First-principles data

According to HSE06, the Lu_{Mg} defect in ilmenite-type magnesium metagermanate (1 in 8) has a theoretical widest gap near the Fermi level of 5.196 eV and a theoretical gap between filled and empty levels of 0.000 eV. In the lab, undoped MgGeO3 (Pbca) shows an optical gap of 5.68 eV (polycrystal, 295 K, diffuse reflectance).

According to DD-RSH-CAM, Sr2MgS3 (P-3m1, no. 164) has a theoretical widest gap near the Fermi level of 4.257 eV and a theoretical gap between filled and empty levels of 4.257 eV.

According to vdW-DF-cx, the Se_{O} defect in normal spinel magnesium aluminate (1 in 32) has a theoretical widest gap near the Fermi level of 3.910 eV and a theoretical gap between filled and empty levels of 3.910 eV.

At the HISS level, the Sb_{P} defect in FrNa2P (Pmmn, no. 59) (1 in 8) shows a theoretical widest gap near the Fermi level of 0.867 eV and a theoretical gap between filled and empty levels of 0.867 eV.

At the r²SCAN level, the P_{O} defect in cubic perovskite barium zirconate (4.17% P) shows a theoretical widest gap near the Fermi level of 1.402 eV and a theoretical gap between filled and empty levels of 0.647 eV. In experiments on undoped BaZrO3 (Pm-3m), the band gap is 5.1 eV (powder, UV-vis diffuse reflectance).

According to HSE06, CuAlSTe (Cc, no. 9) has a theoretical widest gap near the Fermi level of 2.504 eV and a theoretical gap between filled and empty levels of 2.504 eV.

According to HSE06, the Sn_{P} defect (site 5 of 5) in InGa5P5As (Cm, no. 8) (1 in 15) has a theoretical widest gap near the Fermi level of 0.490 eV and a theoretical gap between filled and empty levels of 0.000 eV.

According to PBE0, the Lu_{Ba} defect in Ba2LaRuO6 (P-1, no. 2) (25% Lu) (remark: not the ground state; doubtful) has a theoretical widest gap near the Fermi level of 1.251 eV and a theoretical gap between filled and empty levels of 1.251 eV.

At the SCAN+rVV10 level, the neutral V_{K} defect (site 2 of 2) in K3Nb2BiO9 (P-3m1, no. 164) (30-atom cell) (remark: doubtful: the moment doesn't fit the electron count, so bands are partly filled on this k-mesh) shows a theoretical widest gap near the Fermi level of 1.432 eV and a theoretical gap between filled and empty levels of 0.000 eV.

At the HSE06 level, the neutral V_{N} defect (site 6 of 8) in SnGe2Si3N8 (Pm, no. 6) (28-atom cell) (remark: doubtful: the run may have ended in a false, metastable or unconverged electronic or spin state) shows a theoretical widest gap near the Fermi level of 1.177 eV, a theoretical gap between filled and empty levels of 0.000 eV, a net spin moment of the cell of 0.000 μB and a largest spin moment on one atom of 0.000 μB.

According to HSE06+D3, AsS2 (P21) has a theoretical widest gap near the Fermi level of 2.212 eV and a theoretical gap between filled and empty levels of 2.212 eV.

At the r2SCAN0 level, the neutral V_{Al} defect (site 2 of 4) in Ga4Al4N7P (Cm, no. 8) (32-atom cell) (remark: doubtful: a label or description may not fit the structure that was computed) shows a theoretical widest gap near the Fermi level of 0.757 eV, a net spin moment of the cell of 1 μB and a largest spin moment on one atom of 0.541 μB.